DFT results

In the lab, CoAl2O4 (Fd-3m) shows an ordered moment of 1.9 μB (spinel, for Co, 3 K, neutron powder diffraction). When CoAl2O4 (space group No. 227) is calculated with r²SCAN+rVV10, the max. atomic spin moment m_s is 2.430 Bohr magnetons. When a neutral vacancy on the Sb sublattice (site 1 of 2) in GeBi2Sb2Te7 (space group No. 156) (supercell size: 36 atoms, reference: pure elements) is calculated with DFT-LDA (remark: doubtful: it includes the strain energy of another functional's geometry), the ΔE_f is 2.41 eV. We ran HSE06@PBE on a thin film exposing the (110) face of CdTe (roughly 14 Å in thickness, outermost Te sites occupied by Se) and found that its theoretical E_g is 1.69 eV. We ran rev-vdW-DF2 on Bi substituting for Se (next to 3 Mo) in WMoSe2Te2 (space group P3m1) (1 in 8) and found that its unit-cell edge length a is 3.430 Å, its c is 13.68 Å, its average bond length at the dopant site (3 nearest neighbors) is 2.853 Å and its change in average atomic volume is 1.358 %. When SnSi2Ge3 (space group No. 156) is calculated with GGA-PBEsol (remark: doubtful), the density of electronic states g(E) within roughly 0.2 eV on either side of the Fermi level is 0.058 states/eV per atom. When PdIr (space group No. 166) is calculated with GGA-PBEsol, the volume is 14.3 Å³/atom. When Sc2CuAl (space group No. 225) is calculated with DFT-LDA, the unit-cell edge length a is 6.536 Å, the D_calc is 4.292 g/cm3, the mean NN distance is 2.830 Å and the mean separation ⟨d⟩ between copper and its 8 closest neighbors is 2.830 Å. When P incorporated on the B sublattice (site 3 of 4) in Fe3CoB4 (space group No. 6) (x_P = 25%) is calculated with GGA-PBEsol, the density of electronic states g(E) within roughly 0.4 eV on either side of the Fermi level is 0.728 states/eV per atom, the spin polarization near E_F is -32.42 %, the total spin moment per cell is 1.186 Bohr magnetons and the max. atomic spin moment m_s is 0.718 Bohr magnetons. We ran PBEsol+D3(BJ) on BaCuSbF (space group No. 129) and found that its density of electronic states g(E) within roughly 0.2 eV on either side of the Fermi level is 0.359 states/eV per atom. We ran GGA-PBEsol on Ge3SSeTe (space group No. 156) and found that its volume is 21.9 Å³/atom. When a neutral Nb interstitial in NbWTe4 (space group No. 187) (24 atoms per supercell) is calculated with rev-vdW-DF2, the density of electronic states g(E) within roughly 0.4 eV on either side of the Fermi level is 0.503 states/eV per atom. Experiment gives SrTiO3 (I4/mcm) a volume of 11.84 Å³/atom (diffraction). We ran rigid-ion Morse (force field) on tetragonal SrTiO3 (space group No. 140) (remark: doubtful) and found that its volume is 12.1 Å³/atom. We ran GGA-PBEsol on Li8Na4HgPb3 (space group Pm-3m) and found that its volume is 20.9 Å³/atom. We ran r²SCAN on the (110) surface of Cs3CoF6 (space group Fm-3m) (10.2 Å film) (remark: not the ground state; doubtful: the run may have ended in a false, metastable or unconverged electronic or spin state) and found that its ionization potential (IP) is 4.92 eV. We ran PBEsol+SOC on PtSeTe (space group No. 164) and found that its density of electronic states g(E) within roughly 0.4 eV on either side of the Fermi level is 0.412 states/eV per atom. When Zr3Ti2Si3 (space group No. 193) is calculated with r²SCAN, the unit-cell edge length a is 7.795 Å and the c is 5.325 Å.